Formula, Space group, measured, Functional, Rigidity modulus μ of the isotropic aggregate [GPa], E_iso [GPa], Orientation-averaged Poisson's ratio, c11 [GPa], c12 [GPa], c13 [GPa]
δ3-molybdenum mononitride, -, shear modulus = 190 GPa (ultrasonic sound velocities), vdW-DF-cx, 226, 562, 0.241, 573, 206, 242
rock salt strontium oxide, -, "shear modulus = 58.69 GPa (rock salt, single crystal, 298 K, Hill average from single-crystal constants, ultrasonic pulse), Young's modulus = 143 GPa (cubic, polycrystal, 293 K), Poisson's ratio = 0.21, C11 = 160.1 GPa (cubic, single crystal, 300 K), C12 = 45 GPa (NaCl type, single crystal, 298 K)", r2SCAN+rVV10, 61.4, 152, 0.238, 194, 48.6, 48.6
hexagonal Be (beryllium), P6_3/mmc, "shear modulus = 150 GPa (polycrystal), Young's modulus = 290 GPa (hcp), Poisson's ratio = 0.05 (hexagonal), C11 = 292 GPa (single crystal), C12 = 27.6 GPa (hexagonal, single crystal, 75 K), C13 = 14 GPa (hcp, single crystal)", optB86b-vdW, 157, 328, 0.0476, 306, 24.6, 12.9
orthorhombic CuSe3Br, Pmna, -, PBE+D3, 13.9, 34.9, 0.259, 74.7, 11.4, 23.6